DFT results

| crystal | symmetry | functional | volume [Å^3/atom] | measured |
|---|---|---|---|---|
| Ag₃Ba₄Ge₂₀ | Pm3̄n, No. 223 | optB88-vdW | 24 | volume 23.59 Å³/atom (diffraction) |
| 3R-ZrCl2 | R3m | r2SCAN | 23 | volume 21.33 Å³/atom (diffraction) |
| Ba₃O₈V₂ | R3̄m, No. 166 | HSEsol | 15 | volume 15.70 Å³/atom (diffraction) |
| AuCu3-type In₃Tm | - | rev-vdW-DF2 | 24 | volume 23.53 Å³/atom (diffraction) |
| tetragonal RhTi | - | optB88-vdW | 15 | volume 14.60 Å³/atom (diffraction) |
| YbCd6 | I23 | r2SCAN0 | 23 | volume 22.76 Å³/atom (diffraction) |
| full-Heusler GeMnRu₂ | - | r2SCAN | 13 | - |
| BiCu₃S₃ | P2₁2₁2₁, No. 19 | r2SCAN | 19 | volume 19.26 Å³/atom (diffraction) |